Computed values

When a neutral missing La atom in AlLa3O (Pm-3m) (40-atom cell) is calculated with DFT (LDA), the density of electronic states g(E) within roughly 0.4 eV on either side of the Fermi level is 0.608 states/eV per atom.
We ran optB88-vdW on Al12Mn (Im-3) and found that its density of electronic states g(E) within roughly 0.4 eV on either side of the Fermi level is 0.303 states/eV per atom.
When a (10-10) film of Sr6RhSb2 (about 8 Å thick (on the ordered crystal's own axes), with Na for the outermost Sr) is calculated with PBEsol+D3(BJ)-ATM, the density of electronic states g(E) within roughly 0.2 eV on either side of the Fermi level is 0.466 states/eV per atom.
When Ga6AgSr (P4/mmm) is calculated with DFT (LDA), the density of electronic states g(E) within roughly 0.4 eV on either side of the Fermi level is 0.290 states/eV per atom.
When Pd3NiCo12 (P-6m2) is calculated with hybrid DFT (HSE06) (remark: doubtful: it includes the strain energy of another functional's geometry), the ΔHf is -0.04 eV atom⁻¹.
We ran DFT-PBEsol on Pd substituting for Co (site 4 of 7) in Co6Ir (P-6m2) (8.33% Pd) and found that its density of electronic states g(E) within roughly 0.4 eV on either side of the Fermi level is 1.095 states/eV per atom, its spin polarisation of the electronic states near the Fermi level is -27.56 %, its net μ_spin per cell is 18.15 Bohr magnetons and its max. atomic spin moment ms is 1.794 Bohr magnetons.
We ran vdW-DF3-opt1 on a (100) slab of TlKS (P21/m) (5.6 Å film) (remark: doubtful: it includes the strain energy of another functional's geometry) and found that its surface formation energy is 0.26 J/m^2.
When a (001) slab of MgB2C2 (Pnnm) (5.5 Å film) is calculated with mBEEF, the VBM depth below vacuum is 5.36 eV.
When AlSc3Y2N6 (C2) is calculated with M11-L, the calculated max. energy gap near EF is 1.002 eV and the calculated HOMO-LUMO gap is 1.002 eV.
When a (010) slab of Zn2Cd3Se2Te3 (Imm2) (8.7 Å film) is calculated with hybrid DFT (HSE06), the electron affinity (EA) is 3.68 eV.
When LiBaAlF6 (P312) is calculated with DD-RSH-CAM, the calculated max. energy gap near EF is 13.47 eV and the calculated HOMO-LUMO gap is 13.47 eV.
When Ag substituting for Au in In3Au2 (P-3m1) (16.7% Ag) is calculated with hybrid DFT (HSE06), the density of electronic states g(E) within roughly 0.4 eV on either side of the Fermi level is 0.303 states/eV per atom.
When a neutral missing In atom (site 2 of 2) in In3CuAu12 (P4/mmm) (32-atom cell, from the pure elements) is calculated with r2SCAN+rVV10, the defect formation energy is 0.91 eV.
When Mo substituting for Fe in Ir3Fe (Pm-3m) (1 in 8) is calculated with AM05, the density of electronic states g(E) within roughly 0.4 eV on either side of the Fermi level is 1.147 states/eV per atom, the spin polarisation of the electronic states near the Fermi level is 13.27 %, the net μ_spin per cell is 21.96 Bohr magnetons and the max. atomic spin moment ms is 2.782 Bohr magnetons.
When Cd substituting for Ti in AgTi2 (I4/mmm) (10% Cd) is calculated with rMS-RPBEl, the density of electronic states g(E) within roughly 0.4 eV on either side of the Fermi level is 0.744 states/eV per atom.
When undoped BaZrO3 (Pm-3m) is measured, the band gap is 5.1 eV (powder, UV-vis diffuse reflectance). We ran hybrid DFT (HSE06) on Ga substituting for Zr in BaZrO3 (BZO) (I4/mcm) (1 in 6) and found that its calculated max. energy gap near EF is 4.545 eV, its calculated HOMO-LUMO gap is 0.000 eV and its max. atomic spin moment ms is 0.132 Bohr magnetons.
When NiFe2Mn2 (Cm) is calculated with DFT-PBEsol, the density of electronic states g(E) within roughly 0.4 eV on either side of the Fermi level is 1.448 states/eV per atom.
We ran DFT-PBEsol on the (010) surface of MgSc3Zn (Cmcm) (9.5 Å film) and found that its surface formation energy is 1.40 J/m^2.
We ran DFT-PBEsol on Mg substituting for Ag (site 3 of 4) in InCu3Ag2 (P3m1) (1 in 16) and found that its ΔE_sub is -0.63 eV.
When Bi substituting for P (6-fold site) in WP2 (C2/m) (1 in 24) is calculated with DFT (r2SCAN), the density of electronic states g(E) within roughly 0.4 eV on either side of the Fermi level is 0.321 states/eV per atom.
We ran optB88-vdW on Ta substituting for Nb in Nb2Sr3O7 (I4/mmm) (1 in 4) (remark: doubtful: it includes the strain energy of another functional's geometry) and found that its ΔE_sub is -0.32 eV.
We ran DFT (r2SCAN) on Zr substituting for W in MnP-type tungsten phosphide (Pnma) (1 in 16) and found that its density of electronic states g(E) within roughly 0.4 eV on either side of the Fermi level is 0.442 states/eV per atom.
When post-perovskite calcium ruthenium trioxide is calculated with rMS-RPBEl (remark: doubtful: the cells may be in different spin or electronic states, so their differences needn't come from the stated change), the density of electronic states g(E) within roughly 0.4 eV on either side of the Fermi level is 0.635 states/eV per atom.
When Ga4AgSr2Ge3 (C222) is calculated with SOGGA, the density of electronic states g(E) within roughly 0.4 eV on either side of the Fermi level is 0.302 states/eV per atom.